crystal, symmetry, system, method, remark, result, lab value
TaWReP3, Cm, -, r2SCAN, -, mean distance d_avg of the 6 nearest atoms from the Re site 2.463 Å, -
Pb2ZrTiO6, Pmm2, -, PBEsol, -, lattice constant a 4.004 Å; unit-cell parameter b 7.935 Å; cell parameter along the c axis 4.262 Å; volumetric mass density 7.965 g/cm^3; mean nearest-neighbour (NN) spacing 2.032 Å; shortest center-to-vertex distance in the O coordination polyhedron 1.765 Å, -
Ni2GaBi, Pmc21, uniaxially strained by -1.2% along [001], PBEsol, -, "electronic density of states near the Fermi level (within about 0.2 eV) 0.342 states/eV per atom; strain energy Es 0.464 meV/atom; uniaxial stress (+ tensile, − compressive) -0.703 GPa", -
Fe2Pt, R32, fixed Ru2Pt cell, optB86b-vdW, -, electronic density of states near the Fermi level (within about 0.2 eV) 1.161 states/eV per atom; spin polarization around the Fermi energy -68.51 %; largest atomic spin magnetic moment 2.767 Bohr magnetons, -
AlCu, P-6m2, -, LDA, -, atomic volume 13 A^3/atom, AlCu (C2/m): volume 14.03 Å³/atom (diffraction)
InF3, Pm-3m, fixed ScF3 cell, LDA, -, calculated energy gap 4.5 eV, unstrained InF3 (R-3c): band gap 8.2 eV
wurtzite CdSe, P63mc, -, PBE+D4, doubtful: it includes the strain energy of another functional's geometry, formation energy -0.5 eV per atom, "formation enthalpy -0.7203 eV/atom (α, 298.15 K, from vapour pressure at 813-1013 K, Knudsen effusion)"
Hf2InC MAX phase, -, -, PBEsol, -, lattice constant a 3.294 Å; cell parameter along the c axis 14.70 Å; volumetric mass density 11.64 g/cm^3; mean nearest-neighbour (NN) spacing 2.470 Å, "a = 3.3, c = 14.73 Å (MAX phase), density 11.57 g/cm³ (theoretical density from lattice parameters)"
CaMn2S3, P-3m1, -, PBE+D2, -, magnetization M 1.6 Bohr magnetons per atom, -
Hf4TiCN4, R3m, -, MACE-MPA-0 (machine-learned potential), -, isotropic shear modulus μ (Hill approximation) 153.5 GPa; Young's modulus E in the Hill approximation 387.3 GPa; elastic stiffness constant C11 481.8 GPa; elastic stiffness constant C12 173.3 GPa; elastic stiffness constant C13 171.1 GPa; elastic stiffness constant C33 448.8 GPa, "Hf4TiCN4 (alloy, Fm-3m): Young's modulus 410 GPa (sound velocity)"
SD-Li2PNO2, -, biaxially strained by +1% in the (010) plane, PBEsol, -, conduction-band effective mass 0.58 mₑ, -
B12PbSn, P4/mmm, -, PET-MAD-S 1.6 (machine-learned potential), -, lowest zone-center optical phonon frequency (negative if imaginary) -58.96 cm^-1, -
YSc2N3, C2/m, +1% biaxial strain in the (100) plane, PET-OMat-S (machine-learned potential), -, strain energy Es 3.092 meV/atom; half-trace of the in-plane stress tensor (compression negative) 3.917 GPa, -
WReSe4, P-6m2, -, LDA, -, electronic density of states near the Fermi level (within about 0.2 eV) 0.629 states/eV per atom; largest atomic spin magnetic moment 0.000 Bohr magnetons, -
Ti2Nb3CrN6, P3m1, uniaxially strained by -1% along [11-20], WC, -, electronic density of states near the Fermi level (within about 0.4 eV) 0.413 states/eV per atom; spin polarization around the Fermi energy -1.56 %; largest atomic spin magnetic moment 2.176 Bohr magnetons, -
TaMoS2Se2, -, "2D slab, both in-plane lattice constants changed by +0.5%", PBE, -, workfunction 5.6 eV, -